Formula  Symmetry  System  Theory  Remark  Result  measured
intermetallic Mo8Ni  I4/mmm  -  HSE06  -  calculated band gap 0.0 eV  -
Hf3Sc2In3  Immm  -  HSE03  -  calculated band gap 0.0 eV  -
NiNbGe2 (nickel niobium germanide)  P4/nmm  non-spin-polarized  r2SCAN  doubtful: the average over energy may be far from the value at the Fermi level itself, and can even change the other way  density of states within about 0.4 eV of the Fermi level 0.592 states/eV per atom  -
NbHf3C2N2  R-3m  -  r2SCAN  -  density 12.09 g/cm³; mean distance to the nearest neighbour 2.246 Å; lattice constant a 3.211 Å; lattice constant c 31.40 Å; mean distance from the Nb site to its 6 nearest neighbours 2.266 Å  -
Hg2SiTe4  P1  -  M06-SX  -  calculated band gap 1.2 eV  -
Cs2CuAuI6  I4/mmm  -  vdW-DF-C09  -  volume 37 Å³ per atom  -
intermetallic MoPt2  Immm  +1% isotropic strain within the (010) plane  HSE06  -  volume 15 Å³ per atom  unstrained MoPt2 (Immm): volume 15.06 Å³/atom (diffraction)
C8H12N4  P-1  ε = +2.4% along [001], all other strain components zero  HSE06+D3  -  calculated band gap 4.8 eV  -
In2SbAs  P-6m2  at 3 GPa  PBEsol  -  density of states within about 0.4 eV of the Fermi level 0.428 states/eV per atom  -
C6H11NO2  P-1  uniaxial [010] strain of +1.5%  r2SCAN+D3(BJ)  doubtful: a label or description may not fit the structure that was computed  mean electron effective mass 2.39 electron masses  -
Ta5V3N6 (tantalum vanadium nitride)  C2/m  -  PET-OMat-S (machine-learned potential)  -  volume 11 Å³ per atom  -
Ta2Pd2GeSi  Pmc21  -  r2SCAN  -  volume 15 Å³ per atom  -
CsICl6  R-3  -4.5% isotropic strain within the (0001) plane  PET-MAD-S 1.6 (machine-learned potential)  -  energy relative to the unstrained cell 9.845 meV/atom; mean in-plane stress, positive in tension -1.286 GPa  -
Mn2Au10AlIn  I4/mmm  spins alternating (101) planes  AM05  -  density of states within about 0.4 eV of the Fermi level 0.472 states/eV per atom; largest spin moment on one atom 4.135 μB  -
Hg4SeS  R-3m  -  HSE06  -  calculated band gap 0.0 eV  -
YScTaNbO8  P2  +2% uniaxial strain along [100]  PBEsol  -  volume 12 Å³ per atom  -
intermetallic Co4AgRu5  P4/mmm  cell parameters taken from Co4AgAl5  rev-vdW-DF2  -  density of states within about 0.2 eV of the Fermi level 1.503 states/eV per atom; spin polarisation near the Fermi level -42.98 %; largest spin moment on one atom 1.180 μB  -
intermetallic GaSnBi2  Fm-3m  -  AM05  doubtful  mean Fermi velocity 9.910 10⁵ m/s  -
Ca2TeCl2  P-3m1  -  r2SCAN+D3(BJ)  -  formation energy -2.4 eV per atom  -
Zn3HgSe2Te2  Amm2  -  Stillinger-Weber (force field)  -  shear modulus (Hill average) 25.54 GPa; Young's modulus (Hill average) 67.52 GPa; Poisson's ratio (Hill average) 0.322; longitudinal speed of sound in a polycrystal 3.938 km/s; transverse speed of sound in a polycrystal 2.018 km/s; elastic Debye temperature 224.9 K  -
Cu2CrSnSe4 (copper chromium tin selenide)  I-42m  -  r2SCAN  -  density 5.415 g/cm³; mean distance to the nearest neighbour 2.447 Å; lattice constant a 5.739 Å; lattice constant c 11.43 Å; mean distance from the Sn site to its 4 nearest neighbours 2.601 Å  -
SnSc4GeSe2  P2/m  -  PBEsol  -  reflectance at 589 nm 47.64 %; refractive index at 589 nm 2.905; extinction coefficient at 589 nm 2.635; refractive index at 193 nm 1.417; extinction coefficient at 193 nm 1.865  -
CaRuO4  I41/amd  -  HSE06  -  calculated band gap 2.5 eV  -
CdAuAgSiSe4  I-4  -  PET-OMat-S (machine-learned potential)  -  volume 26 Å³ per atom  -
RhAg3Cu4  P2/m  +1.6% biaxial strain in the (001) plane  r2SCAN  -  lattice constant a 4.788 Å; lattice constant b 2.748 Å; lattice constant c 8.816 Å; density 9.888 g/cm³; mean distance to the nearest neighbour 2.633 Å; shortest distance from Ag to its first shell of neighbours 2.610 Å  -
cassiterite (tin dioxide)  -  -  HSE12s  doubtful: it includes the strain energy of another functional's geometry  energy relative to the Fd-3m structure -272.4 meV/atom  -
Ba2MgF6 (barium magnesium fluoride)  I4/mmm  -  PBEsol  doubtful  hole mass (harmonic mean over directions) 2.363 m_e  -
intermetallic TiCr5Al2  P-4m2  cell parameters taken from TiCr5Ga2  revTPSS  -  calculated band gap 0.0 eV  -
PtHf3S7Se  P3m1  -  rev-vdW-DF2  -  lowest optical phonon at the zone centre (negative if imaginary) 18.35 cm⁻¹  -
LiSrTeF  P4/nmm  -  HSE06  -  calculated band gap 3.4 eV  -
intermetallic Nb3Cu5  P4/mmm  -  GAM  -  density of states within about 0.2 eV of the Fermi level 0.826 states/eV per atom  -
SnGeSb  P-3m1  -  PBEsol  -  volume 33 Å³ per atom  -